First-principles data

Measurements on IrCaBa2O6 (Fm-3m) find a volume of 14.63 Å³/atom (298 K, diffraction). According to r²SCAN, IrCaBa₂O₆ (#225) has a V/N of 14.7 Å3/atom.

At the r²SCAN level, Be₃ZnTe₄ (#121) shows a V/N of 24.1 Å3/atom.

When Pd14Ag2Te9 (I4/m) is measured, the volume is 18.98 Å³/atom (diffraction). At the GGA-PBEsol level, lukkulaisvaaraite (Pd₁₄Ag₂Te₉) shows a V/N of 18.8 Å3/atom.

According to r²SCAN, ZnCuPr (#62) has a V/N of 20.2 Å3/atom.

In experiments on CuHf2Ge4 (Cmcm), the volume is 16.57 Å³/atom (diffraction). At the r²SCAN level, CuHf₂Ge₄ (#63) shows a V/N of 16.8 Å3/atom.

According to r²SCAN, CoTaP (#62) has a V/N of 12.5 Å3/atom.

Experimentally, AgK2Sb (C2221) has a volume of 33.97 Å³/atom (diffraction). According to r²SCAN, AgK₂Sb (#63) has a V/N of 34.2 Å3/atom.

At the r²SCAN level, In₅CuS₈ (#111) shows a V/N of 24.9 Å3/atom.

According to HSEsol, Cs₃NdP₂O₈ (#11) has a V/N of 16.6 Å3/atom.

According to r²SCAN+U, βI-CoLi₂SiO₄ has a V/N of 10.3 Å3/atom.

Experimentally, Na2SiO3 (Cmc21) has a volume of 12.58 Å³/atom (diffraction). According to r²SCAN, Na₂SiO₃ (#36) has a V/N of 12.7 Å3/atom.

In experiments on BaSi2B2O8 (Pnma), the volume is 11.57 Å³/atom (diffraction). At the r²SCAN level, maleevite (BaSi₂B₂O₈) shows a V/N of 11.7 Å3/atom.

At the r²SCAN level, MnZn2Ga (P4/mmm) shows a V/N of 14.0 Å3/atom.

At the r²SCAN level, Co₆Mn₅As (#65) shows a V/N of 11.6 Å3/atom.

At the r²SCAN level, Mg₃Si₉B₃₆C (#160) shows a V/N of 10.2 Å3/atom.

According to r²SCAN, CaPdGa (Pnma) has a V/N of 20.1 Å3/atom.

According to r²SCAN, PrYCo4 (F-43m) has a V/N of 16.0 Å3/atom.

According to HSE, ScInN2 (Pmc21) has a V/N of 14.8 Å3/atom.

When InP3O9 (Cc) is measured, the volume is 13.12 Å³/atom (diffraction). At the HSE level, InP₃O₉ (#2) shows a V/N of 15.6 Å3/atom.

According to r²SCAN+rVV10, YPt4Ag (F-43m) has a V/N of 17.5 Å3/atom.

At the r²SCAN+U level, AgRu2V3O12 (P-1) shows a V/N of 13.3 Å3/atom.

At the r²SCAN+rVV10 level, olivine-type Mg₂GeS₄ shows a V/N of 20.3 Å3/atom.

According to r²SCAN+D4, ZrSe₅ (#63) has a V/N of 26.7 Å3/atom.

At the r²SCAN+rVV10 level, Li2MgGeTe4 (I-4) shows a V/N of 30.9 Å3/atom.

At the r²SCAN level, AlSe (#194) shows a V/N of 26.0 Å3/atom.

At the r²SCAN+rVV10 level, BiGa2Te4 (P4/nnc) shows a V/N of 32.9 Å3/atom.

Experiment gives CuS2 (Pa-3) a volume of 16.17 Å³/atom (diffraction). According to r²SCAN, pyrite CuS₂ has a V/N of 16.1 Å3/atom.

When BaGe2P2 (P42mc) is measured, the volume is 24.66 Å³/atom (diffraction). According to r²SCAN, BaGe₂P₂ (#105) has a V/N of 25.1 Å3/atom.

According to r²SCAN+U, V₂TiO₄ (#65) has a V/N of 11.1 Å3/atom.

According to r²SCAN+rVV10, Bi2Ga2Se5 (P-3m1) has a V/N of 25.1 Å3/atom.

According to r²SCAN+rVV10, Ga₂Co₅Fe (#139) has a V/N of 11.5 Å3/atom.

Measurements on Ba2ZnSb2 (Ibam) find a volume of 35.37 Å³/atom (200 K, diffraction). At the r²SCAN level, Ba2ZnSb2 (Ibam) shows a V/N of 36.2 Å3/atom.